DFT results

Formula & Symmetry & Case & Theory & Result & experiment \\
\hline
GaAlAsSb & No. 25 & - & PBE & a-axis lattice constant 4.228 Å; b-axis lattice constant 4.234 Å; lattice parameter c 5.985 Å; ρ 4.547 g/cc; average nearest-neighbor distance ⟨dNN⟩ 2.558 Å; Ga–neighbour distance averaged over the 4 closest atoms 2.596 Å & - \\
Bi2Sb2STe5 & No. 2 & - & PBE+D3(BJ) & a-axis lattice constant 4.263 Å; b-axis lattice constant 7.368 Å; lattice parameter c 10.26 Å & - \\
Na2MgZnAs2 & No. 115 & substitutional Al on the Zn site (Al_Zn), -2% biaxial strain in the (001) plane, 1/4 doping & PBEsol & a-axis lattice constant 4.138 Å; lattice parameter c 7.266 Å; ⟨d⟩ from the doped site to its 8 NNs 2.775 Å; change in cell volume per atom 0.929 % & - \\
rhombohedral GeTe & - & - & PBE & a-axis lattice constant 4.219 Å; lattice parameter c 10.85 Å; ρ 5.967 g/cc; average nearest-neighbor distance ⟨dNN⟩ 2.849 Å; separation of the closest pair of atoms 2.849 Å & a = 4.16, c = 10.677 Å (powder XRD), density 6.14 g/cm³ \\
Pd2Ni2SiGe3 & No. 6 & - & r2SCAN & a-axis lattice constant 5.500 Å; b-axis lattice constant 3.468 Å; lattice parameter c 6.050 Å & - \\
LaLuO3 & No. 62 & - & PBEsol & a-axis lattice constant 5.980 Å; b-axis lattice constant 8.325 Å; lattice parameter c 5.783 Å & - \\
BeGeAs2 & No. 156 & - & PBEsol & a-axis lattice constant 3.808 Å; lattice parameter c 6.287 Å; ρ 4.869 g/cc; average nearest-neighbor distance ⟨dNN⟩ 2.302 Å; separation of the closest pair of atoms 2.240 Å & - \\
W2CoAl5 & P4/mmm & Cd substituting for Al (next to 8 Al and 4 W), 1 in 20 & PBEsol & a-axis lattice constant 3.759 Å; lattice parameter c 8.176 Å; ⟨d⟩ from the doped site to its 12 NNs 2.825 Å; change in cell volume per atom 1.223 % & - \\